Simulation summary

Measurements on unstrained MgTe (hexagonal, P63mc) find a density of 3.86 g/cm³. r²SCAN gives B8 MgTe (under biaxial strain of +1% in the (0001) plane) a lattice constant a of 4.250 angstrom, a c-axis length of 6.829 angstrom, a volumetric mass density of 4.721 g/cm^3, an average nearest-neighbor distance ⟨d_NN⟩ of 2.989 angstrom, a minimum first-shell distance around Mg of 2.989 angstrom and a d_max from Mg to its first coordination shell of 2.989 angstrom.
r²SCAN gives Zr4CdGa (space group I422) (under uniaxial strain of +1% in the [110] direction) a lattice constant a of 6.982 angstrom, a c-axis length of 5.288 angstrom, a volumetric mass density of 7.049 g/cm^3, an average nearest-neighbor distance ⟨d_NN⟩ of 2.851 angstrom, a minimum first-shell distance around Ga of 2.644 angstrom and a d_max from Ga to its first coordination shell of 2.976 angstrom.
r²SCAN predicts that SnGeSi2O8 (space group C2/m) has a lattice constant a of 8.732 angstrom, a unit-cell edge length b of 5.733 angstrom, a c-axis length of 4.395 angstrom, a volumetric mass density of 5.669 g/cm^3, an average nearest-neighbor distance ⟨d_NN⟩ of 1.818 angstrom and an angle β between the conventional lattice vectors a and c of 91.41 degrees.
r²SCAN predicts that HfSnO4 (space group P21/c) has a lattice constant a of 5.777 angstrom, a unit-cell edge length b of 4.790 angstrom, a c-axis length of 5.762 angstrom, a volumetric mass density of 8.128 g/cm^3, an average nearest-neighbor distance ⟨d_NN⟩ of 2.064 angstrom and an angle β between the conventional lattice vectors a and c of 112.2 degrees.
In experiments on BaSi6N8O (Imm2), a = 8.105, b = 9.678, c = 4.837 Å (single crystal, single-crystal X-ray diffraction, on the paper's own axes). r²SCAN gives BaSi6N8O (space group Imm2) (under biaxial strain of -1.2% in the (001) plane) a lattice constant a of 8.023 angstrom, a unit-cell edge length b of 9.600 angstrom, a c-axis length of 4.865 angstrom, a volumetric mass density of 3.845 g/cm^3, an average nearest-neighbor distance ⟨d_NN⟩ of 1.741 angstrom and a minimum first-shell distance around Ba of 2.804 angstrom.
HSE predicts that Sr4Au4As3P (space group Imm2) (-1.5% biaxial strain in the (001) plane) has a lattice constant a of 6.068 angstrom, a unit-cell edge length b of 12.84 angstrom, a c-axis length of 7.902 angstrom, a volumetric mass density of 7.521 g/cm^3, an average nearest-neighbor distance ⟨d_NN⟩ of 2.678 angstrom and a minimum first-shell distance around As of 2.496 angstrom.
r²SCAN predicts that GeSi2 (space group I-4m2) (-1.2% uniaxial strain along [001]) has a lattice constant a of 3.910 angstrom, a c-axis length of 16.30 angstrom, a volumetric mass density of 3.433 g/cm^3, an average nearest-neighbor distance ⟨d_NN⟩ of 2.375 angstrom, a minimum first-shell distance around Ge of 2.389 angstrom and a d_max from Ge to its first coordination shell of 2.393 angstrom.
r²SCAN gives SnGe2 (space group P-3m1) a lattice constant a of 4.233 angstrom, a c-axis length of 10.38 angstrom, a volumetric mass density of 5.445 g/cm^3, an average nearest-neighbor distance ⟨d_NN⟩ of 2.512 angstrom, a minimum first-shell distance around Ge of 2.460 angstrom and a d_max from Ge to its first coordination shell of 2.617 angstrom.
r²SCAN gives In4GaP3Sb2 (space group R3m) (at 2 GPa) a lattice constant a of 4.243 angstrom, a c-axis length of 52.59 angstrom, a volumetric mass density of 5.258 g/cm^3, an average nearest-neighbor distance ⟨d_NN⟩ of 2.562 angstrom, a minimum first-shell distance around Sb of 2.620 angstrom and a d_max from Sb to its first coordination shell of 2.786 angstrom.
r2SCAN+D3(BJ) predicts that ZrSSe (space group P3m1) has a lattice constant a of 3.727 angstrom, a c-axis length of 6.010 angstrom, a volumetric mass density of 4.645 g/cm^3, an average nearest-neighbor distance ⟨d_NN⟩ of 2.604 angstrom, a minimum first-shell distance around S of 2.560 angstrom and a d_max from S to its first coordination shell of 2.560 angstrom.
r²SCAN gives Cs4PI (space group R-3m) a lattice constant a of 6.276 angstrom, a c-axis length of 30.06 angstrom, a volumetric mass density of 3.350 g/cm^3 and an average nearest-neighbor distance ⟨d_NN⟩ of 3.579 angstrom.
r²SCAN predicts that V3Cu (space group Cmmm) has a lattice constant a of 3.083 angstrom, a unit-cell edge length b of 3.900 angstrom, a c-axis length of 8.490 angstrom, a volumetric mass density of 7.039 g/cm^3, an average nearest-neighbor distance ⟨d_NN⟩ of 2.486 angstrom and a minimum first-shell distance around V of 2.486 angstrom.
r²SCAN predicts that Mo2RhNi (space group Pmmm) has a lattice constant a of 2.686 angstrom, a unit-cell edge length b of 3.861 angstrom, a c-axis length of 5.302 angstrom, a volumetric mass density of 10.68 g/cm^3 and an average nearest-neighbor distance ⟨d_NN⟩ of 2.612 angstrom.
HSE gives AgInTe2O8 (space group C2/m) (+3% biaxial strain in the (001) plane) a lattice constant a of 9.364 angstrom, a unit-cell edge length b of 6.080 angstrom, a volumetric mass density of 4.622 g/cm^3, an average nearest-neighbor distance ⟨d_NN⟩ of 1.868 angstrom, a minimum first-shell distance around Te of 1.790 angstrom and a d_max from Te to its first coordination shell of 1.825 angstrom.
r2SCAN+rVV10 gives BiScSeTe2 (space group R-3m) a lattice constant a of 4.155 angstrom, a c-axis length of 61.31 angstrom, a volumetric mass density of 6.393 g/cm^3 and an average nearest-neighbor distance ⟨d_NN⟩ of 2.918 angstrom.
r²SCAN predicts that MgY2ScN (space group P4/mmm) has a lattice constant a of 4.954 angstrom, a c-axis length of 4.399 angstrom, a volumetric mass density of 4.016 g/cm^3 and an average nearest-neighbor distance ⟨d_NN⟩ of 2.533 angstrom.
r²SCAN gives InGa3P3Sb (space group P3m1) (at 1 GPa) a lattice constant a of 4.026 angstrom, a c-axis length of 13.31 angstrom, a volumetric mass density of 4.786 g/cm^3, an average nearest-neighbor distance ⟨d_NN⟩ of 2.418 angstrom, a minimum first-shell distance around In of 2.505 angstrom and a d_max from In to its first coordination shell of 2.550 angstrom.
GGA-PBEsol predicts that LaFeRhSi2 (space group F222) has a lattice constant a of 5.741 angstrom, a unit-cell edge length b of 5.743 angstrom, a c-axis length of 10.01 angstrom, a volumetric mass density of 7.120 g/cm^3, an average nearest-neighbor distance ⟨d_NN⟩ of 2.502 angstrom and a mean separation ⟨d⟩ between rhodium and its 4 closest neighbors of 2.334 angstrom.
r²SCAN gives Al2BP2As (space group P3m1) (under biaxial strain of +0.5% in the (0001) plane) a lattice constant a of 3.729 angstrom, a c-axis length of 9.198 angstrom, a volumetric mass density of 3.023 g/cm^3, an average nearest-neighbor distance ⟨d_NN⟩ of 2.193 angstrom, a minimum first-shell distance around B of 1.969 angstrom and a d_max from B to its first coordination shell of 1.969 angstrom.
HSE gives ScTaO4 (space group C2/c) (under biaxial strain of -1.2% in the (001) plane) a lattice constant a of 6.675 angstrom, a unit-cell edge length b of 10.51 angstrom, a c-axis length of 4.929 angstrom, a volumetric mass density of 7.387 g/cm^3, an average nearest-neighbor distance ⟨d_NN⟩ of 1.934 angstrom and a minimum first-shell distance around Sc of 2.109 angstrom.
r²SCAN predicts that Ba2InO3Br (space group P4/nmm) (under biaxial strain of +2% in the (001) plane) has a lattice constant a of 4.346 angstrom, a c-axis length of 15.29 angstrom, a volumetric mass density of 5.950 g/cm^3, an average nearest-neighbor distance ⟨d_NN⟩ of 2.440 angstrom, a minimum first-shell distance around In of 2.075 angstrom and a d_max from In to its first coordination shell of 2.197 angstrom.
r²SCAN gives Mg3Zn2O5 (space group R-3m) (+1.6% biaxial strain in the (0001) plane) a lattice constant a of 3.042 angstrom, a c-axis length of 36.23 angstrom, a volumetric mass density of 4.869 g/cm^3, an average nearest-neighbor distance ⟨d_NN⟩ of 2.121 angstrom, a minimum first-shell distance around O of 2.111 angstrom and a d_max from O to its first coordination shell of 2.153 angstrom.
r²SCAN predicts that MgIn2SeS3 (space group P1) (under uniaxial strain of +3.6% in the [100] direction) has a lattice constant a of 5.896 angstrom, a unit-cell edge length b of 5.660 angstrom, a c-axis length of 6.867 angstrom, a volumetric mass density of 3.820 g/cm^3, an average nearest-neighbor distance ⟨d_NN⟩ of 2.486 angstrom and a minimum first-shell distance around S of 2.464 angstrom.
r²SCAN gives SrCaPt2Ga (space group Imm2) (-0.5% biaxial strain in the (010) plane) a lattice constant a of 4.223 angstrom, a unit-cell edge length b of 5.733 angstrom, a c-axis length of 9.197 angstrom, a volumetric mass density of 8.764 g/cm^3, an average nearest-neighbor distance ⟨d_NN⟩ of 2.779 angstrom and a minimum first-shell distance around Ca of 3.091 angstrom.